We ran PBEsol on TaZnSi2 (space group P4/mmm) (on the lattice of TaZnAl2) and found that its calculated VBM–CBM gap is 0.00 eV.

We ran PBEsol+DMFT on Fe2Ni3Cu (space group P4/mmm) and found that its calculated VBM–CBM gap is 0.00 eV.

We ran WC on rhombohedral NbKO3 (space group R3m) (+0.75% uniaxial strain along [1-100]) (remark: doubtful: the cells may differ in a second way, such as a distortion that only some of them made, so their differences needn't come from the stated change) and found that its calculated VBM–CBM gap is 2.26 eV.

When CaLu3 (space group P-6m2) is calculated with HSE06, the calculated VBM–CBM gap is 0.00 eV.

When SnGeSi4 (space group P3m1) (+0.8% uniaxial strain along [0001]) is calculated with SCAN+rVV10, the calculated VBM–CBM gap is 0.00 eV.

When In5P2As2Sb (space group R3m) is calculated with HSE06, the calculated VBM–CBM gap is 0.00 eV.

We ran evGW0@PBEsol on Cd2ZnMgTe4 (space group Cm) (-1.5% biaxial strain in the (010) plane) and found that its calculated VBM–CBM gap is 1.89 eV.

When Mo7Ti (space group Im-3m) is calculated with r²SCAN, the calculated VBM–CBM gap is 0.00 eV.

We ran TASK on Au3Nb2 (space group Fmmm) and found that its calculated VBM–CBM gap is 0.00 eV.

When Ga2Se3 (space group I4_1md) (+1.2% biaxial strain in the (001) plane) is calculated with HSE06, the calculated VBM–CBM gap is 2.75 eV. Experiment gives unstrained Ga2Se3 (phase not stated) a band gap of 2.0 eV.

We ran r²SCAN on Ca2VO3 (space group Immm) and found that its calculated VBM–CBM gap is 2.21 eV.

When CsYHgBr6 (space group P312) is calculated with GW (G₀W₀@PBE), the calculated VBM–CBM gap is 3.97 eV.

We ran HSE06 on MnSiO3 (space group R-3) (-0.8% biaxial strain in the (0001) plane) and found that its calculated VBM–CBM gap is 5.33 eV.

We ran TASK on Sr2SiO4 (space group Fddd) and found that its calculated VBM–CBM gap is 6.69 eV.

When NiIr2 (space group Immm) is calculated with HSE06, the calculated VBM–CBM gap is 0.00 eV.

When VC2 (space group P6/mmm) (on the lattice of VB2) is calculated with HSE06, the calculated VBM–CBM gap is 0.00 eV.

We ran r²SCAN on PbSn3Cl8 (space group Cm) and found that its calculated VBM–CBM gap is 3.24 eV.

When Ga3P2As (space group P3m1) (+3% biaxial strain in the (0001) plane) is calculated with r²SCAN-L, the calculated VBM–CBM gap is 0.96 eV.

We ran HSE06 on Al2Pt2LaZn (space group P-3m1) and found that its calculated VBM–CBM gap is 0.00 eV.

We ran HSE06 on tetragonal PdO (space group P4_2/mmc) and found that its calculated VBM–CBM gap is 0.89 eV. Experimentally, it has a band gap of 1.0 eV.

When GaCoMg (space group I4mm) (on the lattice of MgRuGa) is calculated with HISS, the calculated VBM–CBM gap is 0.00 eV.

We ran optPBE-vdW on Sr2H3Br (space group P-3m1) and found that its calculated VBM–CBM gap is 2.34 eV.

We ran HSE06 on Zn3Mg2S2Te3 (space group Imm2) and found that its calculated VBM–CBM gap is 1.90 eV.

When NiPd (space group R-3m) is calculated with r²SCAN+rVV10, the calculated VBM–CBM gap is 0.00 eV.

We ran PBEsol on Ga2AlNAs2 (space group Imm2) (+1.5% uniaxial strain along [100]) and found that its calculated VBM–CBM gap is 0.00 eV.

We ran HSE06 on Sn3Si11 (space group R3m) and found that its calculated VBM–CBM gap is 0.58 eV.

We ran HISS on Cr2NbC2 (space group R-3m) (remark: doubtful: the cell isn't fully relaxed) and found that its calculated VBM–CBM gap is 0.00 eV.

When Al3Sc4 (space group P6/mmm) is calculated with HSE06, the calculated VBM–CBM gap is 0.00 eV.

We ran HSE06 on Li2In2Se3Te (space group C2) (on the lattice of Li2Ga2Se3Te) and found that its calculated VBM–CBM gap is 2.57 eV.

When Au4Ta (space group I4/mmm) is calculated with SCAN, the calculated VBM–CBM gap is 0.00 eV.

When RuNi2Co (space group I4/mmm) is calculated with HSE06, the calculated VBM–CBM gap is 0.00 eV.

When SrCu2O2 (space group I41/amd) (-1% uniaxial strain along [001]) is calculated with HSE06, the calculated VBM–CBM gap is 3.24 eV. Experiment gives unstrained SrCu2O2 (I41/amd) a band gap of 3.3 eV.